Simulation summary

At the B3PW91 level, ordered In0.75Al0.25Sb0.75As0.25 (Cm) (-0.5% [100] uniaxial strain) shows a calculated minimum direct band gap of 0.927 eV.

At the HSE06+D3(BJ) level, C2Cl4S2 (P21/c) (at 1.5 GPa) shows a calculated minimum direct band gap of 4.208 eV.

At the SCAN+rVV10 level, K2RbBiF6 (R3) (+1% biaxial strain in the (11-20) plane) shows a calculated minimum direct band gap of 5.205 eV.

At the MS1 level, ordered Mg2Sn0.5Ge0.5O4 (F-43m) shows a calculated minimum direct band gap of 3.055 eV.

At the HSE06 hybrid DFT level, NaCdPS4 (I-4) shows a calculated minimum direct band gap of 4.420 eV.

According to HSE06+D3(BJ), BiSb3Te6 (Cm) has a calculated minimum direct band gap of 0.477 eV. Measurements on BiSb3Te6 (alloy, R-3m) find a band gap of 0.17 eV (FTIR absorption edge).

According to r²SCAN+SOC, CdTiN2 (R-3m) has a calculated minimum direct band gap of 1.400 eV.

At the HSE06 hybrid DFT level, BiNbO4 (Cmc21) (+0.75% uniaxial strain along [010]) shows a calculated minimum direct band gap of 3.982 eV. When BiNbO4 (P-1) is measured, the optical gap is 3.36 eV (at an unstated temperature, by diffuse reflectance, on a polycrystal).

At the SOGGA11-X level, GaAlS3 (Cc) (+1.5% uniaxial deformation along [001], cell otherwise fixed) shows a calculated minimum direct band gap of 5.209 eV.

At the evGW0@r²SCAN level, Sn3SeS5 (P3m1) ((0001) in-plane biaxial strain of +0.75%) shows a calculated minimum direct band gap of 2.332 eV.

According to HSE06 hybrid DFT, rutile SnO2 (P42/mnm) (shear strain of +4.5% between the [001] and [110] directions) has a calculated minimum direct band gap of 2.775 eV. In experiments on unstrained SnO2 (P42/mnm), the band gap is 3.5 eV (approximate).

According to r²SCAN0, ordered Si0.5Sn0.5 (Pmma) (at a pressure of 8 GPa) has a calculated minimum direct band gap of 0.994 eV.

According to rev-vdW-DF2, ScTl2InCl6 (R3) (-1.5% [1-100] uniaxial strain) has a calculated minimum direct band gap of 2.624 eV.

According to DFT (PBEsol), MgZn5Se4Te2 (P31m) has a calculated minimum direct band gap of 1.260 eV.

According to DFT-LDA, MgZrIrAl (F-43m) has a calculated minimum direct band gap of 1.437 eV.

According to HSE06 hybrid DFT, Au3AlGa2O6 (C2/m) (at the lattice parameters of Ag3AlGa2O6) has a calculated minimum direct band gap of 1.634 eV.

At the HSE06 hybrid DFT level, ordered Mg0.5Cd0.5Se0.5Te0.5 (R3m) (at a pressure of 1 GPa) shows a calculated minimum direct band gap of 1.843 eV.

At the HSE06 hybrid DFT level, Li2TaBiO6 (R3) shows a calculated minimum direct band gap of 3.255 eV.

At the B3PW91 level, SrNiSeO6 (P312) (at 2 GPa) shows a calculated minimum direct band gap of 3.364 eV.

At the M06 level, Al2CO (R-3m) ((11-20) in-plane biaxial strain of +3%) shows a calculated minimum direct band gap of 2.264 eV.

At the HSE06 hybrid DFT level, ordered Na0.5Li0.5BeP (P-3m1) (at the lattice parameters of NaLiBe2As2) shows a calculated minimum direct band gap of 2.728 eV.

According to mBEEF, Bi2O2Se (I4/mmm) (at a pressure of 2.5 GPa) has a calculated minimum direct band gap of 1.828 eV.

According to TASK, Ag2GaBO4 (I-4) (biaxially strained by +1.5% in the (001) plane, cell otherwise fixed) has a calculated minimum direct band gap of 1.833 eV.

According to r2SCAN meta-GGA, ordered Mg0.75Cd0.25O (Pmm2) has a calculated minimum direct band gap of 2.692 eV.

According to HISS, In3GaS4 (Cmcm) has a calculated minimum direct band gap of 1.755 eV and an orientationally averaged effective hole mass (harmonic average) of 0.367 m0.

According to DFT-LDA, ordered Rb0.5Cs0.5IO3 (Pm) has a calculated minimum direct band gap of 1.502 eV.

According to HSE06 hybrid DFT, MgCu2GeTe4 (I-42m) (at a pressure of 8 GPa) has a calculated minimum direct band gap of 1.274 eV.

According to DD-r²SCANH, CdN6 (C2) (+1.2% [100] uniaxial strain) has a calculated minimum direct band gap of 4.972 eV.

According to HSE06 hybrid DFT, Ga3NAs2 (I-4m2) has a calculated minimum direct band gap of 0.248 eV.

According to HSE06+D3, 2H-CrS2 (P63/mmc) (shear strain of +3.6% between the [11-20] and [0001] directions) has a calculated minimum direct band gap of 1.422 eV, a strain energy of 0.249 meV per atom and a shear component of the stress tensor of 0.134 GPa.

At the GLLB-SC level, ordered Sc0.5Al0.5N (R3m) ((0001) in-plane biaxial strain of +1%) shows a calculated minimum direct band gap of 5.603 eV.

According to B3PW91, hexagonal WSi2 ((10-10) in-plane biaxial strain of +1%) has a calculated minimum direct band gap of 1.498 eV.